First-principles data

| formula | space group | case | theory | remark | result | experiment |
|---|---|---|---|---|---|---|
| PdAl2 | #189 | - | MS-B86bl | - | mean density of states in a window of roughly ±0.2 eV centred on EF 0.331 states/eV per atom | - |
| CaCu2SiO4 | #121 | - | DFT-r2SCAN | - | electron effective mass 0.41 m₀ | - |
| K3Na3SbAs2H3 | #146 | - | DFT-r2SCAN | - | crystal density 2.433 g cm⁻³; average nearest-neighbor distance ⟨dNN⟩ 2.298 Å; a-axis lattice constant 8.991 Å; unit cell dimension c 13.48 Å; average Sb nearest-neighbor distance 1.739 Å; average As nearest-neighbor distance 1.544 Å | - |
| Cd6S5Se | #25 | - | DFT-r2SCAN | - | frequency of the lowest Γ-point optical mode (negative values denote imaginary frequencies) 32.16 cm⁻¹; direction-averaged lattice contribution to the thermal conductivity at room temperature 8.615 W/(m·K); mean κ_lat of the monoisotopic crystal at room temperature 8.853 W/(m·K) | - |
| MnGaGe | #129 | uniaxially strained by -2.4% along [100] | vdW-DF | - | mean density of states in a window of roughly ±0.2 eV centred on EF 0.508 states/eV per atom; spin polarization ratio near the Fermi energy 36.13 %; largest atomic spin magnetic moment 2.560 μ_B; uniaxial normal stress (compression negative) -1.745 GPa | unstrained MnGaGe (Cu2Sb type, P4/nmm): ordered moment 1.66 μB (for Mn, M(I) site) |
| Hf3TaCN3 | #156 | - | PET-OMat-S (machine-learned potential) | - | frequency of the lowest Γ-point optical mode (negative values denote imaginary frequencies) 73.67 cm⁻¹ | - |
| ordered Ba0.5Ca0.5AuAs0.5P0.5 | #12 | - | DFT-PBEsol | - | B0 68 GPa | - |
| Ti2ZnN | #194 | uniaxially strained by +1.2% along [1-100] | DFT-HSE06 | - | V/N 13.1 A^3/atom | - |
| Cd6Te5Se | #157 | - | DFT-PBEsol | - | formation energy -0.41 eV/atom | - |
| rhombohedral MoS2 | - | ε = +3% along [11-20], all other strain components zero | GFN1-xTB (tight binding) | doubtful: it relaxed to a cell whose proportions differ from the given one's by over 8%; without LO-TO splitting | top zone-centre optical mode 393 cm⁻¹ | unstrained MoS2 (P63/mmc): highest zone-centre phonon 470 cm⁻¹ (300 K, infrared reflectivity) |
| PdAu3 | #139 | - | DFT-HSE06 | - | mean density of states in a window of roughly ±0.2 eV centred on EF 0.243 states/eV per atom | - |
| ordered Mg0.25Cd0.5Zn0.25O | #74 | - | DFT-PBEsol | without LO-TO splitting | top zone-centre optical mode 486 cm⁻¹ | - |